Simulation summary

compound & space group & case & method & remark & result & expt. \\
\hline
LaLi5F8 & I-4m2 & - & r2SCANh+SOC & - & mean atomic volume 10.9 Å³/atom & - \\
cubic BaF2 & Fm-3m & started as C2/m & PBEsol & - & mean atomic volume 19.2 Å³/atom & volume = 19.86 Å³/atom (diffraction) \\
MnPt2 & Immm & - & PBEsol+DMFT & not the ground state & largest screened d-shell local moment in the paramagnetic phase 3.808 Bohr magnetons; largest equal-time local magnetic moment of any d shell 3.937 Bohr magnetons & - \\
Au3Cu & Pm-3m & +1% biaxial strain in the (110) plane & HSE06 & - & strain energy per atom 1.067 meV/atom; mean biaxial stress (tension positive) 1.414 GPa & - \\
RhPt4Al5 & P4/m & - & LDA+SOC & doubtful & density of states within about 0.2 eV of the Fermi energy 0.327 states/eV per atom & - \\
B3N2P & I-4m2 & +1.5% (110) biaxial strain, out-of-plane dimension fixed & HSE06 & - & calculated smallest direct gap 2.699 eV & - \\
wurtzite CdS & P63mc & +4.5% biaxial strain parallel to (0001) & r2SCAN & - & lattice strain perpendicular to the (0001) planes -4.528 % & - \\
MnFe2Al3 & Cmmm & - & r2SCAN & - & density of states within about 0.4 eV of the Fermi energy 0.558 states/eV per atom; spin polarisation near the Fermi level -40.68 %; highest Γ-point phonon frequency of the simulation cell 387.9 cm⁻¹; largest local spin magnetic moment μ_spin 3.106 Bohr magnetons & - \\
RbInO2 & R-3m & in the unit cell of KInO2 & r2SCAN & without LO-TO splitting & highest optical phonon frequency at Γ 516 cm⁻¹ & - \\
Y2S2Se & Immm & - & PET-OMAD-S (machine-learned potential) & - & Hill-averaged shear modulus GH 25.88 GPa; aggregate Young's modulus Y (VRH) 66.83 GPa; Poisson's ratio (Hill) 0.291; longitudinal wave velocity of the polycrystalline aggregate 4.688 km/s; speed of sound (shear waves, polycrystal) 2.544 km/s; elastic Debye temperature θD 282.9 K & - \\
PbCdSn2Se4 & C2/m & - & PBEsol & without LO-TO splitting & highest optical phonon frequency at Γ 149 cm⁻¹ & - \\
ZrTiNb2N2 & Pm & - & r2SCAN-L & - & density of states within about 0.2 eV of the Fermi energy 0.404 states/eV per atom & - \\
InB3N4 & Cm & - & r2SCAN & - & mean atomic volume 8.7 Å³/atom & - \\
Hf2InN & P63/mmc & - & PBEsol & - & mean atomic volume 16.4 Å³/atom & - \\
Sr2LaTaO6 & R-3 & in the unit cell of Ca2LaTaO6 & r2SCAN & - & lowest ω_opt(Γ) (< 0 if imaginary) 10.68 cm⁻¹ & - \\
Ga2PBi & I-42d & - & PBEsol+D3(BJ) & - & mean atomic volume 24.6 Å³/atom & - \\
TiN & - & - & PBEsol+DMFT & - & largest screened d-shell local moment in the paramagnetic phase 0.076 Bohr magnetons; largest equal-time local magnetic moment of any d shell 1.427 Bohr magnetons; QP mass enhancement 1.180 & - \\
CdSnSe & P3m1 & - & r2SCAN & - & density of states within about 0.4 eV of the Fermi energy 0.326 states/eV per atom; highest Γ-point phonon frequency of the simulation cell 138.8 cm⁻¹ & - \\
Cs2PtH6 & Fm-3m & - & PBEsol & - & lowest ω_opt(Γ) (< 0 if imaginary) 58.21 cm⁻¹ & - \\
IrAl7 & Cmmm & - & PBEsol & - & calculated Eg 0.00 eV & - \\
TlNaTeBr4Cl2 & C2 & - & HSE12 & - & calculated Eg 3.06 eV & - \\
TaMo2 & Fd-3m & - & PET-MAD-S 1.6 (machine-learned potential) & - & compression modulus 219 GPa & - \\
wurtzite GaP & P63mc & +3.6% biaxial strain parallel to (10-10) & PBEsol & - & strain energy per atom 27.17 meV/atom; mean biaxial stress (tension positive) 5.948 GPa & - \\
V4CN & C2/m & - & r2SCAN & - & mean atomic volume 10.6 Å³/atom & - \\